First-principles data

Compound & Symmetry & Functional & Remark & Result & measured \\
\hline
antiperovskite Mn3SnN & Pm-3m, cubic & r2SCAN+rVV10 & - & electronic DOS in a window of about ±0.4 eV centered on the Fermi energy 0.689 states/eV per atom; near-EF spin polarization -58.29 %; largest on-site spin moment 3.279 μ_B & ordered moment 2.5 μB (powder, for Mn, 250 K, neutron diffraction) \\
Ba4Pd4Te3Se & Imm2, orthorhombic & HSE06 hybrid DFT & - & theoretical minimum vertical band gap 0.597 eV & - \\
ordered Cd0.5Hg0.5O & P4/mmm, tetragonal & r2SCAN meta-GGA & - & electronic DOS in a window of about ±0.4 eV centered on the Fermi energy 0.178 states/eV per atom; highest phonon frequency at q = 0 for the cell used in the calculation 365.0 1/cm; E_mix (ref. CdO and HgO, both Fm-3m) 9.777 meV per atom & - \\
elemental chlorine & R-3m, rhombohedral & PET-MAD-S 1.6+D3(BJ) (machine-learned potential) & without LO-TO splitting & highest Γ-point phonon frequency 524 1/cm & Cl (Cmce): highest zone-centre phonon 539 cm⁻¹ (Raman spectroscopy) \\
Hf2W2CN2 & Imm2, orthorhombic & r2SCAN meta-GGA & - & ΔHf -0.73 eV/atom & - \\
SrZnO2 & R-3m & DD-r2SCANH & - & theoretical minimum vertical band gap 5.728 eV & SrZnO2 (Pnma): band gap 3.95 eV (nanostructure, optical absorption edge) \\
ZrVGe & P4/nmm & DFT (PBEsol) & without LO-TO splitting & highest Γ-point phonon frequency 312 1/cm & - \\
Sn2Mg2S3Se & Pmm2, orthorhombic & PET-MAD-S 1.6 (machine-learned potential) & without LO-TO splitting & highest Γ-point phonon frequency 350 1/cm & - \\